{"formula": "KYPt2Sb2 (potassium yttrium platinum antimonide)", "sg": "Pmm2", "xc": "PBE", "density of states within about 0.2 eV of the Fermi energy [states/eV per atom]": 0.335}
{"formula": "rock-salt vanadium mononitride", "sg": "Fm-3m", "xc": "r²SCAN", "density of states within about 0.2 eV of the Fermi energy [states/eV per atom]": 0.830, "mean carrier speed at the Fermi energy [10⁵ m/s]": 4.438}
{"formula": "manganese(II) sulfide", "case": "2D slab", "xc": "LDA", "density of states within about 0.2 eV of the Fermi energy [states/eV per atom]": 0.882, "spin polarization ratio near the Fermi energy [%]": -26.68, "maximum site-projected spin moment [Bohr magnetons]": 0.992}
{"formula": "intermetallic LuNi4Sn", "sg": "F-43m", "case": "biaxially strained by +1.5% in the (001) plane", "xc": "PW91", "density of states within about 0.2 eV of the Fermi energy [states/eV per atom]": 0.890}
{"formula": "Pd3CuSn4", "sg": "P-3m1", "xc": "PBE", "density of states within about 0.2 eV of the Fermi energy [states/eV per atom]": 0.415}
{"formula": "zinc-blende SnGe", "xc": "LDA", "remark": "doubtful", "density of states within about 0.2 eV of the Fermi energy [states/eV per atom]": 0.054}
{"formula": "intermetallic LuGaSn", "sg": "Imma", "xc": "revPBE+D3(BJ)", "density of states within about 0.2 eV of the Fermi energy [states/eV per atom]": 0.514}
{"formula": "Ag", "sg": "C2/m", "case": "+1.2% biaxial strain in the (001) plane", "xc": "LDA", "density of states within about 0.2 eV of the Fermi energy [states/eV per atom]": 0.256, "mean carrier speed at the Fermi energy [10⁵ m/s]": 14.41, "strain-induced change in total energy [meV atom⁻¹]": 1.566, "average in-plane stress (σxx + σyy)/2 (tensile > 0) [GPa]": 1.145}
{"formula": "intermetallic V2MoRu", "sg": "Fm-3m", "case": "under 3 GPa", "xc": "r²SCAN", "density of states within about 0.2 eV of the Fermi energy [states/eV per atom]": 0.425}
{"formula": "AuInSi (gold indium silicide)", "sg": "I4mm", "xc": "PBE", "density of states within about 0.2 eV of the Fermi energy [states/eV per atom]": 0.449, "mean carrier speed at the Fermi energy [10⁵ m/s]": 9.604}
{"formula": "TaMo2WAs6 (tantalum molybdenum tungsten arsenide)", "sg": "Cm", "xc": "PBEsol", "density of states within about 0.2 eV of the Fermi energy [states/eV per atom]": 0.455}
{"formula": "Nb2AsP", "sg": "Imm2", "case": "biaxially strained by -1% in the (001) plane", "xc": "AM05", "remark": "doubtful", "density of states within about 0.2 eV of the Fermi energy [states/eV per atom]": 0.182}
{"formula": "CrNiB8 (chromium nickel boride)", "sg": "C2/m", "xc": "r²SCAN", "density of states within about 0.2 eV of the Fermi energy [states/eV per atom]": 0.277, "spin polarization ratio near the Fermi energy [%]": 1.54, "maximum site-projected spin moment [Bohr magnetons]": 0.677}
{"formula": "intermetallic NiCuAl2", "sg": "R3m", "case": "using the NiAgAl2 cell parameters", "xc": "PBE", "remark": "doubtful", "density of states within about 0.2 eV of the Fermi energy [states/eV per atom]": 0.512}
{"formula": "TiCrN (titanium chromium nitride)", "sg": "P3m1", "xc": "RPBE", "remark": "doubtful: the average over energy may be far from the value at the Fermi level itself, and can even change the other way", "density of states within about 0.2 eV of the Fermi energy [states/eV per atom]": 0.501}
{"formula": "hafnium monocarbide", "sg": "P63/mmc", "xc": "LDA", "density of states within about 0.2 eV of the Fermi energy [states/eV per atom]": 0.089}
{"formula": "GeGa2Te4", "sg": "R-3m", "case": "under 4.5 GPa", "xc": "rev-vdW-DF2", "density of states within about 0.2 eV of the Fermi energy [states/eV per atom]": 0.525}
{"formula": "CsCl-type ruthenium aluminide", "xc": "AM05", "density of states within about 0.2 eV of the Fermi energy [states/eV per atom]": 0.776, "mean carrier speed at the Fermi energy [10⁵ m/s]": 5.699, "modulus of rigidity (Hill average) [GPa]": 118.8, "E_VRH [GPa]": 302.5, "second-order elastic constant C11 [GPa]": 342.9, "second-order elastic constant C12 [GPa]": 162.8, "observed": "shear modulus = 106 GPa (polycrystal, experimental column of Table 8), Young's modulus = 271 GPa (polycrystal, experimental column of Table 8)"}
{"formula": "HfMoCN", "sg": "P3m1", "xc": "LDA", "density of states within about 0.2 eV of the Fermi energy [states/eV per atom]": 0.352, "mean carrier speed at the Fermi energy [10⁵ m/s]": 3.594}
{"formula": "AgIn", "sg": "P4/mmm", "case": "+1% biaxial strain in the (100) plane", "xc": "PBEsol", "density of states within about 0.2 eV of the Fermi energy [states/eV per atom]": 0.331, "mean carrier speed at the Fermi energy [10⁵ m/s]": 11.90, "average in-plane stress (σxx + σyy)/2 (tensile > 0) [GPa]": -0.269}
{"formula": "intermetallic AuCu", "sg": "P-6m2", "xc": "LDA", "density of states within about 0.2 eV of the Fermi energy [states/eV per atom]": 0.310, "mean carrier speed at the Fermi energy [10⁵ m/s]": 11.01}
{"formula": "intermetallic CoPd2Ni", "sg": "P4/mmm", "xc": "LDA", "density of states within about 0.2 eV of the Fermi energy [states/eV per atom]": 1.591, "spin polarization ratio near the Fermi energy [%]": -79.15, "maximum site-projected spin moment [Bohr magnetons]": 1.921}
{"formula": "NbTiSi2", "sg": "Pmmm", "xc": "PBE", "density of states within about 0.2 eV of the Fermi energy [states/eV per atom]": 0.604, "mean carrier speed at the Fermi energy [10⁵ m/s]": 4.496, "modulus of rigidity (Hill average) [GPa]": 63.59, "E_VRH [GPa]": 166.7, "Poisson's ratio (Hill)": 0.311, "isotropic aggregate VP [km s⁻¹]": 6.583}
{"formula": "K4Cd2CS2", "sg": "P4/mmm", "case": "under 0.5 GPa", "xc": "PBEsol", "density of states within about 0.2 eV of the Fermi energy [states/eV per atom]": 0.498}
{"formula": "La2MnAlO6 (lanthanum manganese aluminum oxide)", "sg": "P4/mmm", "case": "under 16 GPa", "xc": "PBE", "density of states within about 0.2 eV of the Fermi energy [states/eV per atom]": 0.271, "maximum site-projected spin moment [Bohr magnetons]": 1.955}
{"formula": "TaFePb2Si2", "sg": "C2/m", "xc": "PBE", "density of states within about 0.2 eV of the Fermi energy [states/eV per atom]": 0.580, "spin polarization ratio near the Fermi energy [%]": -22.94, "maximum site-projected spin moment [Bohr magnetons]": 2.378}
{"formula": "Si2GeSn", "sg": "R3m", "case": "applied [11-20]–[0001] shear of +4.5%", "xc": "PW91", "density of states within about 0.2 eV of the Fermi energy [states/eV per atom]": 0.055, "strain-induced change in total energy [meV atom⁻¹]": 6.067, "τ [GPa]": 1.697}
{"formula": "GeSi4C5", "sg": "Cm", "case": "+4.5% biaxial strain in the (100) plane, other dimensions held", "xc": "r²SCAN", "density of states within about 0.2 eV of the Fermi energy [states/eV per atom]": 0.078, "average in-plane stress (σxx + σyy)/2 (tensile > 0) [GPa]": 15.35}
{"formula": "intermetallic Cu2PdSn", "sg": "F-43m", "xc": "r²SCAN", "density of states within about 0.2 eV of the Fermi energy [states/eV per atom]": 0.298, "mean carrier speed at the Fermi energy [10⁵ m/s]": 11.14}
{"formula": "intermetallic TiNb3Ru4", "sg": "P4/mmm", "case": "-3.6% (001) biaxial strain, out-of-plane dimension fixed", "xc": "PBEsol", "density of states within about 0.2 eV of the Fermi energy [states/eV per atom]": 1.067}
{"formula": "PtPdNi2Si4 (platinum palladium nickel silicide)", "sg": "Pm", "case": "biaxially strained by +2% in the (001) plane", "xc": "PBEsol", "density of states within about 0.2 eV of the Fermi energy [states/eV per atom]": 0.275}
{"formula": "Hf5CN4", "sg": "I4/m", "xc": "PBE", "density of states within about 0.2 eV of the Fermi energy [states/eV per atom]": 0.267}